When CuInO2 (R-3m) is measured, the volume is 13.60 Å³/atom (diffraction). According to rev-vdW-DF2, 3R-CuInO2 has a volume of 14 Å³ per atom.
In experiments on Li2In2GeS6 (Cc), the band gap is 3.45 eV (powder). According to r²SCAN+D4, Li2In2GeS6 (Cc) has a theoretical band gap of 2.5 eV.
Experiment gives KEuGeS4 (P21) a volume of 25.33 Å³/atom (167 K, diffraction). According to r²SCAN, KEuGeS4 (P21) has a volume of 26 Å³ per atom.
Experimentally, CaAl4O7 (C2/c) has a volume of 12.42 Å³/atom (295 K, diffraction). According to MS2, grossite (CaAl4O7) has a volume of 12 Å³ per atom.
At the HSE06+D3 level, HfAu3 (Pmmn) shows a volume of 17 Å³ per atom.
At the r²SCAN+D3 level, CrP4 (C2/c) shows a volume of 15 Å³ per atom.
At the r²SCANh level, euclase (BeAlSiO4(OH)) shows a theoretical band gap of 7.3 eV.
According to r²SCAN, SrHI3O9 (P21/c) has a theoretical band gap of 3.7 eV.
As measured, CaZrO3 (Pnma) has a formation enthalpy of -1765.2 kJ/mol (298 K). According to LAK, cubic CaZrO3 has a formation energy of -3.4 eV per atom.
According to vdW-DF-cx, L12 Mn3Ir (Pm-3m) has a magnetic moment of 0.3 μB per atom.
According to rev-vdW-DF2, Reuss's bound, as under hydrostatic pressure, Ca2CuO3 (Immm) has a bulk modulus of 114 GPa.
When KNiF3 (Pm-3m) is measured, the ordered moment is 2.2 μB (perovskite, for Ni). According to HSEsol, perovskite KNiF3 has a spin moment of Ni of 1.73 μB.